First-principles data

PtNiSi<sub>2</sub>(010) in Pmc2<sub>1</sub>, 5.9 Å thick layer; DFT-LDA; E<sub>vac</sub> − E<sub>F</sub> 4.8 eV
CaCoNiP<sub>2</sub>(100) in I-4m2, 3.8 Å thick layer; GGA-PBEsol; E<sub>vac</sub> − E<sub>F</sub> 3.9 eV
PtF<sub>4</sub>(010) in Fdd2, 9.6 Å thick layer; rSCAN; E<sub>vac</sub> − E<sub>F</sub> 8.7 eV
L10 NiFe in P4/mmm, (110) surface, 3.6 Å film; GGA-PBE; E<sub>vac</sub> − E<sub>F</sub> 4.6 eV
CuAu-type NaBi(110), 7.2 Å thick layer; r2SCAN meta-GGA; E<sub>vac</sub> − E<sub>F</sub> 3.8 eV
β-tin Si in I41/amd, (001) surface, 4.6 Å film; GGA-PBEsol; E<sub>vac</sub> − E<sub>F</sub> 4.0 eV [experiment: Si (Fd-3m): work function 4.85 eV (single crystal, (001) face, 2x1 reconstructed clean surface)]
WTe<sub>2</sub> in Pmn2<sub>1</sub>, 2D sheet, 3 monolayers; PBE+D3(BJ); E<sub>vac</sub> − E<sub>F</sub> 4.3 eV [experiment: WTe2 (Pmn21): work function 4.9 eV ((001) face, laser ARPES)]
TaRuNiAl(110) in P4mm, 6.4 Å thick layer; GGA-PBEsol; E<sub>vac</sub> − E<sub>F</sub> 4.6 eV
MnPt<sub>3</sub>, slab model of the (111) surface, approx. thickness 9 Å, Ta instead of the outermost Mn; r2SCAN meta-GGA; E<sub>vac</sub> − E<sub>F</sub> 5.5 eV
InGa<sub>2</sub>PSb<sub>2</sub>(100) in I-4m2, 6.4 Å thick layer; HSE06 hybrid DFT (remark: doubtful); E<sub>vac</sub> − E<sub>F</sub> 4.7 eV
ordered WGe<sub>0.5</sub>Si<sub>1.5</sub>(010) in Amm2, 4.6 Å thick layer; r2SCAN meta-GGA; E<sub>vac</sub> − E<sub>F</sub> 4.5 eV
ordered NbAs<sub>0.5</sub>P<sub>0.5</sub>(010) in Pc, 9.6 Å thick layer; GGA-PBEsol; E<sub>vac</sub> − E<sub>F</sub> 4.0 eV